First-principles data

## Co (space group Fm3̄m, #225)
MEAM (force field) results
Voigt–Reuss–Hill shear modulus: 88.48 GPa
Hill-averaged Young's modulus: 230.6 GPa
C11: 279.9 GPa
C12: 152.3 GPa
C44: 110.2 GPa
isotropic Poisson ratio (VRH): 0.303
expt.: Young's modulus 199.7 GPa (β (fcc), 298 K), C11 225 GPa (298 K), C12 160 GPa (298 K), C44 92 GPa (298 K), Poisson's ratio 0.337 (β (fcc), 298 K); Co (P63/mmc): shear modulus 79 GPa

## fcc Au, (001) surface plane, 12.4 Å film
revPBE+D3(BJ) results
surface energy γ: 1.96 J/m²
expt.: Au (fcc, Fm-3m): mean surface energy 1.4 J/m² (solid surface tension)

## Bi₄Te₃Se₃, neutral tellurium-on-selenium antisite defect (3-fold site) in a sheet, 20-atom cell
r²SCAN results
remark: doubtful
ionization energy: 5.87 eV

## Ag₂Al₃ (space group C2/m, #12)
r²SCAN results
density of electronic states g(E) within roughly 0.2 eV on either side of the Fermi level: 0.272 states/eV per atom

## BiSb3Te6 (space group P1), neutral Sb vacancy (site 3 of 3), 30-atom cell, from the pure elements
MACE-MPA-0+D3(BJ) (machine-learned potential) results
ΔEf: 1.03 eV

## Ge6Si (space group C2/m), Bi substituting for Ge (site 4 of 6), 1 in 36
r²SCAN results
lattice constant a: 6.978 Å
length of lattice vector b: 4.018 Å
cell length c: 23.00 Å
average nearest-neighbor distance at the 4-coordinate dopant site: 2.695 Å
atomic volume change ΔΩ/Ω0: 2.372 %

## W₃Ge₂Si₄ (space group C2/m, #12), (010) surface plane, 4.6 Å film
PBE results
density of electronic states g(E) within roughly 0.2 eV on either side of the Fermi level: 0.572 states/eV per atom

## HfSn₂S₅Se (space group Cm, #8)
rev-vdW-DF2 results
remark: doubtful
reciprocal of the direction-averaged inverse hole effective mass: 0.395 m_0

## PbCdSSe (space group P3m1, #156)
r²SCAN results
reciprocal of the direction-averaged inverse hole effective mass: 0.540 m_0

## WGeSi (space group I4mm, #107), neutral boron interstitial, 27-atom cell, from the pure elements
PBE results
remark: doubtful: it includes the strain energy of another functional's geometry
ΔEf: 3.58 eV

## Hf₂TaC₃ (space group P3̄m1, #164), (101̄0) surface plane, 11.1 Å film
PBEsol results
surface energy γ: 3.94 J/m²

## anatase-type ZrO₂, phosphorus substitutional on oxygen, 1 in 20
r2SCAN+rVV10 results
total spin magnetic moment of the cell: 1 μ_B
largest atomic spin magnetic moment: 0.399 μ_B

## GePb₃C₃Sn (space group Pmm2, #25)
MACE-MPA-0 (machine-learned potential) results
heat of formation: 1.02 eV/atom

## ScAgS₂ (space group R3m, #160)
HSE06 results
calculated min. direct gap: 3.062 eV

## cubic spinel CdIn₂O₄, neutral vacancy on the oxygen sublattice, 28-atom cell
PBE results
average outward displacement of the defect's nearest neighbors: -0.077 Å
max. displacement of host atoms: 0.354 Å

## In₂SbAs (space group P4̄m2, #115)
PET-OMat-S (machine-learned potential) results
bulk modulus: 44 GPa